Benchmark for tundrite Na2Ce2TiSiO6(CO3)2

Volume: calculated: r2SCAN+U 12.15 Å³/atom | measured: 12.24 Å³/atom (diffraction)